| compound | symmetry | method | shear modulus G [GPa] | elastic modulus (E) [GPa] | measured |
|---|---|---|---|---|---|
| RbHgSb (rubidium mercury antimonide) | P6$_3$/mmc, No. 194 | r2SCAN+rVV10 | 16 | 40 | - |
| MgPt$_3$O$_6$ (magnesium platinum oxide) | Cmmm, No. 65 | DFT-r2SCAN | 78 | 209 | - |
| Ti2VPt5 | Ibam | DFT-r2SCAN | 86 | 230 | - |
| RbIrS2 | R-3m | DFT-r2SCAN | 44 | 112 | - |
| Th$_4$Ni$_2$C$_5$ (thorium nickel carbide) | P2/m, No. 10 | DFT-r2SCAN | 56 | 150 | - |
| CoIn2 | Fddd | DFT-PBEsol | 35 | 94 | - |
| NaSnSbTe3 | P3m1 | r2SCAN+rVV10 | 21 | 52 | - |
| Zr$_3$NbC$_4$ (zirconium niobium carbide) | R$\bar{3}$m, No. 166 | DFT-r2SCAN | 187 | 449 | - |
| Rb$_2$Mo$_3$O$_{10}$ (rubidium molybdenum oxide) | C2/c, No. 15 | DFT-r2SCAN | 10 | 25 | - |
| Sr3CaS4 | Cmmm | r2SCAN+rVV10 | 38 | 92 | - |
| TaCoB$_2$ (tantalum cobalt boride) | Pnma, No. 62 | DFT-r2SCAN | 194 | 483 | - |
| HgZn$_2$S$_3$ (mercury zinc sulfide) | Fdd2, No. 43 | r2SCAN+rVV10 | 26 | 70 | - |
| BaRh$_5$P$_3$ (barium rhodium phosphide) | Cmcm, No. 63 | DFT-r2SCAN | 63 | 168 | - |
| Zr$_2$MoIn intermetallic | Fm$\bar{3}$m, No. 225 | DFT-r2SCAN | 36 | 100 | - |
| SbSe$_2$ | Cmc2$_1$, No. 36 | r2SCAN+rVV10 | 16 | 40 | - |
| Hf$_5$Ge$_3$B | P6$_3$/mcm, No. 193 | DFT-r2SCAN | 103 | 250 | - |
| TiZn2In | P4/mmm | DFT-r2SCAN | 64 | 160 | - |
| NaSi$_2$N$_3$ | Cmc2$_1$, No. 36 | DFT-r2SCAN | 125 | 311 | - |
| ScTi$_4$N$_5$ (scandium titanium nitride) | C2/m, No. 12 | DFT-r2SCAN | 192 | 467 | - |
| PrSn2 | Cmmm | r2SCAN+rVV10 | 32.2 | 82 | - |
| Li$_2$Cd$_2$O$_3$ (lithium cadmium oxide) | C2/m, No. 12 | DFT-r2SCAN | 40 | 102 | - |
| AlSb2S4Br | C2/m | r2SCAN+rVV10 | 22 | 55 | - |
| monticellite (CaMgSiO$_4$) | Pnma, No. 62 | DFT-r2SCAN | 59 | 150 | shear modulus 55.2 GPa (monticellite (olivine), single crystal, 298 K, isotropic average) |
| MnPt$_4$ intermetallic | Cmmm, No. 65 | DFT-r2SCAN | 88 | 236 | - |
| rock-salt NiO | - | r2SCAN+U+rVV10 | 110 | 283 | shear modulus 84 GPa (298 K, fully dense), Young's modulus 231.9 GPa (single crystal, 298 K) |
| rock-salt CrN | Fm-3m | DFT-r2SCAN | 194 | 470 | Young's modulus 400 GPa (B1-NaCl) |
| Ga$_4$Ge$_3$O$_{12}$ | P$\bar{1}$, No. 2 | r2SCAN+rVV10 | 52 | 139 | - |
| Ni$_4$As$_3$SeS$_4$ | R3, No. 146 | DFT-r2SCAN | 61 | 153 | - |
| Cu3Cr4Te8 | Imm2 | DFT-r2SCAN | 27 | 71 | - |
| TiGeO4 | P2/c | DFT-r2SCAN | 119 | 308 | - |
| tetragonal InTe | I4/mcm, No. 140 | DFT-r2SCAN | 13 | 34 | - |
| Nd5Hf3N8 | R-3m | DFT-r2SCAN | 127 | 312 | - |